tetragonal Mn4Co3Ni (I4/mmm, tetragonal), (100) surface, film thickness 4.0 Å / DFT-PBEsol / average DOS within approximately ±0.2 eV of the Fermi level 1.468 states/eV per atom / highest spin magnetic moment among all atomic sites 3.104 Bohr magnetons
rhombohedral Ca2IrRh3 (R-3m, rhombohedral), V_Ir⁰ defect, 24-atom host supercell / DFT (r2SCAN) (remark: doubtful: the average over energy may be far from the value at the Fermi level itself, and can even change the other way) / average DOS within approximately ±0.4 eV of the Fermi level 0.907 states/eV per atom
BaNi2Ge (R-3m) / r2SCAN+rVV10 / calculated band gap 0.00 eV
cubic PuGa2 (Fd-3m, cubic) / DFT (r2SCAN) / enthalpy of formation -0.57 eV per atom; vs observed: PuGa2 (P6/mmm): formation enthalpy = -189.9 kJ/mol (solution calorimetry)
La2SnSe5, (100) film, about 12 Å thick (on the ordered crystal's own axes), with Te for the outermost Se / TM / average DOS within approximately ±0.2 eV of the Fermi level 0.111 states/eV per atom
MgZrPdZn (F-43m) / PET-OMat-S (machine-learned potential) / volume 17.6 Å3/atom
titanite-type CaGe2O5 (C2/c, monoclinic), Cu_Ca defect, 1 of 4 replaced / r2SCANh (remark: doubtful) / calculated maximum bandgap in the neighbourhood of the Fermi energy 2.812 eV
tetragonal Ni8Sb (I4/mmm, tetragonal), (110) surface, film thickness 10.6 Å / DFT-PBEsol / work function 4.99 eV